Relaxed structures from a DFT study of interstitial Pd in Y3Al5O12 (Ia-3d)

They can include metastable forms and reference structures, such as a clean host or a free molecule. Learned potentials proposed many of the starting structures, and made any amorphous part.

A periodic cell (Al20O48PdY12, charge +3, atomic moments summing to 0.9 μB), relaxed in r2SCAN with forces of up to 0.11 eV/Å left:
81
Lattice="6.0052 6.0052 -6.0052 6.0052 6.0052 6.0052 6.0052 -6.0052 -6.0052" pbc="T T T"
O 12.049 0.825 -10.485
Pd 10.579 1.038 -9.317
O 10.747 3.295 -8.669
O 13.281 2.402 -8.597
O 9.124 0.869 -8.01
Al 9.864 -0.811 -7.915
O 11.55 -0.363 -7.945
Al 12.054 2.954 -7.495
O 8.405 3.361 -7.247
O 6.75 -4.141 -6.537
O 7.747 -0.479 -6.432
O 12.603 4.235 -6.433
O 11.412 1.797 -6.346
Al 9.064 4.5 -6.065
Y 15.059 4.504 -6.055
Al 12.054 0.082 -5.975
Y 8.893 1.538 -5.864
Al 8.948 -1.5 -5.714
O 6.573 1.802 -5.614
O 10.228 -0.34 -5.469
O 7.872 5.641 -5.494
O 13.79 6.347 -5.468
O 14.4 2.643 -4.867
O 9.604 3.401 -4.799
O 8.427 -2.746 -4.702
Y 6.19 -2.915 -4.585
Y 11.966 3.04 -4.542
Al 6 3.074 -4.507
O 11.564 5.407 -4.301
O 6.371 -0.623 -4.173
O 12.4 0.627 -4.228
O 8.643 1.224 -3.568
O 15.349 4.803 -3.56
O 9.397 7.205 -3.604
O 4.775 2.473 -3.35
O 7.237 3.629 -3.36
O 13.242 8.463 -3.438
Y 13.404 6.057 -3.214
Y 4.539 0.141 -3.076
Al 14.93 2.957 -3.144
Y 7.549 6.007 -3.052
Al 7.532 -0.014 -2.978
Y 10.544 0.035 -2.982
Al 9.044 3.03 -3.006
Al 10.506 5.993 -3.01
Al 9.05 8.965 -2.953
O 10.802 2.421 -2.662
O 13.223 3.672 -2.714
O 8.682 -1.212 -2.4
O 2.661 1.276 -2.436
O 9.392 4.786 -2.381
O 6.394 0.645 -1.812
O 11.687 6.59 -1.827
Al 12.021 3.065 -1.56
Y 6.143 2.894 -1.516
Y 12.008 9.007 -1.513
O 8.448 2.646 -1.175
O 3.63 3.614 -1.157
O 9.682 8.638 -1.22
O 4.242 -0.387 -0.749
O 10.286 0.387 -0.63
O 7.805 6.364 -0.638
O 11.347 4.208 -0.369
Al 5.981 -0.024 -0.07
Al 9.017 7.51 -0.052
Al 9.025 1.448 -0.042
Y 3.026 1.475 -0.026
Y 9.021 4.541 -0.05
Al 11.992 6.011 -0.02
O 5.392 1.792 0.332
O 6.569 4.255 0.271
O 11.438 10.281 0.346
O 10.231 6.396 0.581
O 9.631 2.38 1.365
Al 5.975 3.047 1.447
O 8.697 4.852 2.346
O 4.794 3.631 2.606
Al 8.879 3.185 3.008
Al 7.535 6.058 2.974
O 6.43 5.389 4.159
Al 6.11 6.031 5.871

A periodic cell (Al20O48PdY12, charge +3, atomic moments summing to 0.9 μB), relaxed in r2SCAN with forces of up to 0.11 eV/Å left:
81
Lattice="6.0052 6.0052 -6.0052 6.0052 6.0052 6.0052 6.0052 -6.0052 -6.0052" pbc="T T T"
O 11.67 0.599 -10.214
Al 10.521 -0.044 -9.057
Al 9.014 3.132 -8.826
O 9.346 1.263 -8.715
O 13.217 2.406 -8.611
Al 11.95 2.947 -7.51
O 8.351 3.313 -7.159
O 7.838 -0.366 -6.628
O 11.262 1.764 -6.393
O 12.522 4.138 -6.37
O 6.541 -4.223 -6.346
Al 9.033 -1.527 -6.019
Al 11.941 0.024 -6.029
Al 8.979 4.474 -5.952
Y 14.964 4.463 -6.003
Al 11.876 5.9 -5.98
Y 8.936 1.465 -5.865
Al 6.035 5.962 -5.923
O 6.587 1.78 -5.615
O 10.199 -0.389 -5.36
O 7.782 5.615 -5.379
O 13.536 5.968 -5.18
O 8.443 -2.637 -4.78
O 14.412 2.614 -4.805
O 9.575 3.344 -4.73
Y 6.147 -2.887 -4.468
Al 5.954 2.993 -4.501
Y 11.984 2.979 -4.53
O 6.396 -0.567 -4.203
O 12.342 0.613 -4.213
O 11.479 5.261 -4.141
O 15.425 4.734 -3.603
O 9.348 7.214 -3.584
O 8.66 1.23 -3.533
O 4.785 2.328 -3.372
O 7.144 3.616 -3.362
Y 10.494 -0.138 -3.111
Y 4.492 0.003 -3.004
Al 3.053 2.96 -3.045
Al 8.866 3.086 -3.049
Y 7.469 6.05 -2.965
Al 9.004 8.971 -2.974
Al 7.503 0.006 -2.931
Y 13.431 5.82 -2.915
Al 10.45 5.995 -2.94
O 13.314 3.584 -2.746
O 4.763 -2.399 -2.645
O 8.651 -1.232 -2.376
O 2.605 1.211 -2.374
O 10.854 2.376 -2.391
O 9.297 4.792 -2.333
O 5.578 5.412 -1.77
O 11.641 6.668 -1.797
O 6.352 0.573 -1.729
Y 5.955 2.957 -1.501
Al 12.301 3.063 -1.501
Y 11.96 8.994 -1.464
O 8.45 2.663 -1.201
O 3.605 3.328 -1.212
O 9.628 8.623 -1.219
Al 10.101 2.146 -0.811
O 4.159 -0.425 -0.616
O 7.71 6.451 -0.598
O 11.583 4.264 -0.479
O 10.071 0.46 -0.363
Y 3.023 1.466 0.035
Al 11.99 6.023 0.006
Al 9 7.51 -0.012
Y 8.797 4.612 0.051
O 6.543 4.226 0.342
O 5.374 1.725 0.387
O 11.373 10.21 0.358
O 10.184 6.329 0.585
O 10.007 2.886 0.869
Pd 8.698 1.433 1.039
Al 5.963 2.986 1.447
O 7.37 2.381 2.379
O 8.573 4.774 2.456
O 4.83 3.562 2.646
Al 7.453 6.035 3.046
O 6.276 5.44 4.255

A periodic cell (Al20O48PdY12, charge +1, atomic moments summing to 1 μB), relaxed in r2SCAN with forces of up to 0.14 eV/Å left:
81
Lattice="6.0052 6.0052 -6.0052 6.0052 6.0052 6.0052 6.0052 -6.0052 -6.0052" pbc="T T T"
O 11.597 0.61 -10.243
Al 10.477 0.021 -9.004
Al 14.984 2.979 -8.982
Al 8.955 3.063 -8.769
O 13.193 2.386 -8.633
O 9.342 1.237 -8.35
Al 11.94 2.935 -7.525
O 8.356 3.372 -7.104
O 7.843 -0.349 -6.585
O 6.639 -4.232 -6.377
O 11.33 1.761 -6.357
O 12.493 4.137 -6.394
Al 9.029 -1.519 -6.01
Al 6.012 0.037 -5.985
Al 11.975 0.011 -6.016
Y 14.979 4.529 -5.992
Al 11.9 5.908 -5.959
Al 6.028 5.963 -5.995
Y 8.994 1.47 -5.949
Al 8.986 4.504 -5.921
O 6.597 1.785 -5.608
O 10.23 -0.403 -5.378
O 7.776 5.637 -5.356
O 13.532 5.955 -5.169
O 8.426 -2.632 -4.784
O 14.416 2.642 -4.796
O 9.603 3.349 -4.737
Y 6.11 -2.907 -4.518
Al 5.95 3 -4.507
Y 12 3.003 -4.522
O 6.382 -0.564 -4.185
O 12.363 0.614 -4.199
O 11.46 5.272 -4.13
O 15.415 4.76 -3.559
O 9.339 7.229 -3.589
O 8.68 1.215 -3.546
O 4.792 2.346 -3.361
O 7.148 3.647 -3.411
O 13.225 8.447 -3.338
Y 10.524 -0.172 -3.084
Al 8.872 3.102 -3.079
Y 4.503 -0.016 -2.999
Al 3.043 2.975 -3.027
Y 7.445 6.048 -2.997
Al 7.509 0.015 -2.945
Y 13.443 5.862 -2.905
Al 10.443 6.018 -2.934
O 4.736 -2.452 -2.673
O 13.284 3.568 -2.707
O 8.609 -1.246 -2.394
O 2.64 1.192 -2.409
O 10.779 2.417 -2.372
O 9.283 4.823 -2.356
O 5.606 5.416 -1.776
O 11.615 6.669 -1.775
O 6.355 0.574 -1.73
Y 5.993 2.958 -1.493
Al 12.206 3.064 -1.476
Y 11.954 8.985 -1.469
O 8.349 2.69 -1.335
O 3.605 3.333 -1.205
O 9.597 8.637 -1.214
Al 9.868 1.939 -0.894
O 10.27 0.275 -0.729
O 4.166 -0.402 -0.6
O 7.733 6.434 -0.588
O 11.651 4.335 -0.465
Y 3.009 1.487 0.025
Y 8.871 4.566 0.016
Al 8.995 7.52 0.002
O 5.392 1.74 0.409
O 6.577 4.212 0.375
O 11.375 10.212 0.365
O 10.089 2.835 0.648
O 10.189 6.351 0.604
Pd 8.626 1.539 1.114
Al 5.986 2.982 1.504
O 8.624 4.732 2.418
O 4.775 3.572 2.638
Al 7.505 5.996 3.008
O 6.396 5.352 4.211
